DFT results

Task: estimate the Stillinger-Weber (force field) result for CdHgSSe (space group P3m1) (-1.6% uniaxial strain along [0001]).
Answer: average volume per atom 26.2 Å³ per atom

Task: estimate the DFT (PBEsol) result for Pb2ZrSnO6 (space group P4mm) (-0.75% (100) biaxial strain).
Answer: average volume per atom 13.9 Å³ per atom

Task: estimate the DFT (PBE) result for TaVSe5 (space group C2/m).
Answer: average volume per atom 32.4 Å³ per atom

Task: estimate the DFT (PBEsol) result for L10 TiGa (space group P4/mmm).
Answer: average volume per atom 15.1 Å³ per atom

Task: estimate the MACE-MPA-0 (machine-learned potential) result for WRuN (space group I-4m2).
Answer: average volume per atom 11.7 Å³ per atom

Task: estimate the GFN1-xTB (tight binding) result for CSi3 (space group P3m1).
Answer: average volume per atom 16.3 Å³ per atom

Task: estimate the MACE-MPA-0 (machine-learned potential) result for Zn3SSe2 (space group Cmc21) (-1.5% (100) biaxial strain).
Answer: average volume per atom 22.2 Å³ per atom

Q: What does PET-OMat-S (machine-learned potential) give for TaWCo6 (space group P4/mmm)?
A: The average volume per atom is 11.8 Å³ per atom.

Task: estimate the SevenNet-0 (machine-learned potential) result for Y2SbTe2S (space group P-3m1) (remark: doubtful: it relaxed to a cell whose proportions differ from the given one's by over 8%).
Answer: average volume per atom 27.5 Å³ per atom

Q: What does DFT (PBE) give for K2TlGaBr6 (space group Fm-3m)?
A: The average volume per atom is 37.5 Å³ per atom.

Measurements on unstrained La2Ti2O7 (P21) find a volume of 12.65 Å³/atom (diffraction).
Task: estimate the PET-OMat-S+D3(BJ) (machine-learned potential) result for orthorhombic lanthanum dititanate (space group Cmc21) (-3.6% uniaxial deformation along [010]).
Answer: average volume per atom 12.4 Å³ per atom

Q: What does PET-OMAD-S (machine-learned potential) give for Nb5V2C3N4 (space group Imm2) (+2.4% (001) biaxial strain)?
A: The average volume per atom is 10.5 Å³ per atom.

In the lab, unstrained Ti (P63/mmc) shows a volume of 17.64 Å³/atom (diffraction).
Q: What does DFT (PBE) give for Ti (space group P6/mmm) (+1% biaxial strain in the (10-10) plane)?
A: The average volume per atom is 17.4 Å³ per atom.

Task: estimate the optB88-vdW result for In4P3Cl3 (space group P-1) (+1% (001) biaxial strain).
Answer: average volume per atom 26.1 Å³ per atom

Task: estimate the MACE-MPA-0 (machine-learned potential) result for BaTi3O6 (space group P4/mmm).
Answer: average volume per atom 12.3 Å³ per atom

Q: What does DFT (PBE) give for Cs3Bi (space group Fm-3m) (at 2 GPa)?
A: The average volume per atom is 45.6 Å³ per atom.